Simulation summary

Ti3Zn2NiInAl2 (space group Amm2) | DFT-PBEsol | mean density of states in a window of roughly ±0.2 eV centred on E_F 0.729 states/eV per atom | Voigt–Reuss–Hill shear modulus 69.47 GPa | VRH-averaged elastic modulus E 175.9 GPa | polycrystalline Poisson's ratio ν (Hill average) 0.266 | longitudinal wave velocity of the polycrystalline aggregate 5.973 km/s | S-wave velocity of the polycrystalline material 3.374 km/s
SnC3Si6 (space group Cm) | DFT-HSE06 | mean atomic volume 15.0 Å^3/atom
NiAl5 (space group C2/m) | DFT-r2SCAN | mean atomic volume 14.5 Å^3/atom
MgAl2HfO6 (space group R3) | DFT-r2SCAN | mean atomic volume 9.7 Å^3/atom
MgSc2CSb (space group P4/mmm) | DFT-PBEsol | B_0 98 GPa
ordered AgBS0.5TeSe0.5 (space group C2) | DFT-r2SCAN (remark: without LO-TO splitting) | highest phonon wavenumber at q = 0 (without LO–TO splitting) 626 cm-1
Nb2NiAl3 (space group P63/mmc) | DFT-PBEsol | B_0 168 GPa
TiMo2SiC4 (space group P3m1) | r²SCAN+SOC | formation enthalpy 0.08 eV/atom
Ti3MoNi2 (space group P4/mmm) | optB88-vdW | mean atomic volume 14.3 Å^3/atom
LiLaTe2 (space group R-3m) | PET-MAD-S 1.6 (machine-learned potential) | stiffness matrix element C44 11.72 GPa | polycrystalline Poisson's ratio ν (Hill average) 0.280 | longitudinal wave velocity of the polycrystalline aggregate 3.190 km/s | S-wave velocity of the polycrystalline material 1.764 km/s | Debye temperature from elastic constants 185.2 K
Cs2ZrCl6 (space group P-3m1) | DFT (LDA) | mean atomic volume 27.2 Å^3/atom [expt.: Cs2ZrCl6 (Fm-3m): volume = 31.31 Å³/atom (diffraction)]
Pb3S2Se (space group C2/c), -0.8% biaxial strain in the (001) plane | DFT-r2SCAN | calculated band gap 0.56 eV
Ga2AlNP2 (space group I-4m2) | PBEsol on HSE06 bands + SOC | hole mobility perpendicular to the c axis at 300 K 145.2 cm²/Vs | hole mobility parallel to c at T = 300 K 97.67 cm²/Vs | hole mobility at 300 K averaged over directions in the strained plane 145.2 cm²/Vs | μ_h,⊥ (⊥ to strained plane, T = 300 K) 97.67 cm²/Vs
Hf3ZrCN3 (space group Pm-3m) | AM05 | mean atomic volume 11.7 Å^3/atom
K3Ta2BiO9 (space group P-3m1), +2.25% biaxial strain in the (0001) plane | DFT-HSE06 | lowest optical-branch frequency at the BZ center (negative for an imaginary mode) 96.86 cm-1
WZrS2Se2 (space group P3m1), +1.6% biaxial strain in the (0001) plane | rVV10 (remark: without LO-TO splitting) | highest phonon wavenumber at q = 0 (without LO–TO splitting) 358 cm-1
Ag2ZnSnS4 (space group I-42m) | PBEsol+D3(BJ) | formation enthalpy -0.47 eV/atom
ZnHgTeSe (space group Cm) | DFT (LDA) | mean atomic volume 27.7 Å^3/atom
CePdP (space group P63/mmc) | DFT-PBEsol (remark: without LO-TO splitting) | highest phonon wavenumber at q = 0 (without LO–TO splitting) 319 cm-1
LaGa3Al2 (space group P-3m1) | MACE-MPA-0 (machine-learned potential) (remark: without LO-TO splitting) | highest phonon wavenumber at q = 0 (without LO–TO splitting) 232 cm-1
Cu2ZnSnSe3Te (space group Cm), -2.4% biaxial strain in the (001) plane | DFT-PBEsol | mean atomic volume 23.5 Å^3/atom
ZrTiTa4Mo6 (space group C2/m), at 2.5 GPa | DFT-r2SCAN | lowest optical-branch frequency at the BZ center (negative for an imaginary mode) 107.4 cm-1
CdPSeS2 (space group C2/m) | HSE06+D3 | average of the 6 shortest interatomic distances from the Cd site 2.766 Å
TiMo3C2P2 (space group P3m1) | DFT-PBEsol | lowest optical-branch frequency at the BZ center (negative for an imaginary mode) 104.7 cm-1